Calculated properties

According to DFT-PBEsol, Ti$_{2}$Si$_{5}$C$_{7}$ [R3m] has a bulk modulus K of 202 GPa.

According to Stillinger-Weber (force field), Hg4ZnS4Se [R3m] has an elastic tensor component C$_{44}$ of 23.23 GPa, a ν (Hill average) of 0.335, a longitudinal sound speed in the polycrystalline material of 3.800 km s⁻¹, a polycrystalline transverse sound velocity of 1.894 km s⁻¹ and a Debye temperature derived from elastic moduli of 217.3 K.

At the HISS level, K$_{2}$ThCu$_{2}$S$_{4}$ [C2/m] (pressure: 4.5 GPa) shows a theoretical direct gap E$_{g}$,dir of 2.180 eV. In the lab, K2ThCu2S4 (C2/m) at ambient pressure shows a band gap of 2.17 eV (optical measurement).

At the r²SCAN+rVV10 level, Sb4AlNAs4 [I-4] (on the lattice of Sb4GaNAs4) shows a N(E) within ~0.2 eV of E$_{F}$ of 0.078 states/eV per atom.

According to DFT (LDA), HfRh$_{4}$Zn$_{2}$Si [P4/mmm] has a N(E) within ~0.2 eV of E$_{F}$ of 0.214 states/eV per atom.

At the DFT-r2SCAN level, Cs$_{2}$K$_{2}$OCl$_{2}$ [I4/mmm] shows a minimum optical phonon frequency ω$_{min}$ at the Γ point (imaginary modes negative) of 35.35 cm-1.

According to DFT-PBEsol, TiRuRhIn [F-43m] has a N(E) within ~0.2 eV of E$_{F}$ of 0.150 states/eV per atom, an isotropic shear modulus μ (Hill approximation) of 94.58 GPa, a polycrystalline Young's modulus (Hill) of 246.7 GPa, an elastic tensor component C$_{11}$ of 323.9 GPa, an elastic tensor component C$_{12}$ of 152.9 GPa and an elastic tensor component C$_{44}$ of 101.1 GPa.

At the r²SCAN+rVV10 level, Cs$_{4}$Na$_{4}$PoTe$_{3}$ [I4mm] shows an atomic volume of 40.1 Å³ per atom.

According to DFT-PBEsol, Rh$_{3}$CoGa$_{2}$ [P2/m] (remark: doubtful: it relaxed to a cell whose proportions differ from the given one's by over 8%) has a longitudinal sound speed in the polycrystalline material of 5.337 km s⁻¹, a polycrystalline transverse sound velocity of 2.426 km s⁻¹ and a Debye temperature derived from elastic moduli of 345.9 K.

At the MACE-MPA-0+D3(BJ) (machine-learned potential) level, MgZn3Te4 [P-43m] (+3% biaxial strain in the (110) plane) shows an atomic volume of 30.8 Å³ per atom.

According to PET-OMAD-S (machine-learned potential), Cu$_{2}$InBS$_{4}$ [I-4] has a formation energy of -0.44 eV per atom.

According to DFT-r2SCAN, InBF$_{4}$ [I-42m] has a theoretical direct gap E$_{g}$,dir of 4.741 eV.